Q: What does r2SCAN give for orthorhombic TiW (Cmmm, no. 65) (+3% uniaxial strain along [010])?
A: The cell volume per atom is 16.2 A^3/atom.

In experiments on SiS2 (I-42d), the volume is 21.34 Å³/atom (diffraction).
Q: What does MACE-MPA-0 (machine-learned potential) give for SiS2 (C2)?
A: The cell volume per atom is 26.8 A^3/atom.

Q: What does r2SCAN give for PbSrSn2O6 (Fm-3m)?
A: The Voigt–Reuss–Hill shear modulus is 96.89 GPa, the VRH-averaged elastic modulus E is 244.0 GPa and the total-energy difference E − E_I$\bar{4}$2m is 25.99 meV/atom.

Task: estimate the SevenNet-l3i5 (machine-learned potential) result for tetragonal ordered PbHf$_{0.5}$Ti$_{0.5}$O$_3$ (P4/mmm, no. 123) (remark: without LO-TO splitting).
Answer: highest phonon wavenumber at q = 0 (without LO–TO splitting) 722 cm^-1